When CaF2 (Fm-3m) (+0.5% biaxial strain in the (001) plane) is calculated with PW91, the calculated smallest direct gap is 7.340 eV. As measured, unstrained CaF2 (Fm-3m) has a smallest direct gap of 12.1 eV (far-UV reflectance).

We ran rev-vdW-DF2 on 2H-WTe2 (under biaxial strain of -4.5% in the (0001) plane, other dimensions fixed) (remark: doubtful) and found that its calculated smallest direct gap is 0.782 eV.

We ran GLLB-SC on SnSi4C5 (P3m1, #156) (under uniaxial strain of -2% in the [0001] direction) and found that its calculated smallest direct gap is 3.582 eV.

When Cs2SnICl5 (I4mm) (+3% biaxial strain in the (100) plane, other dimensions held) is calculated with PBE, the calculated smallest direct gap is 1.810 eV.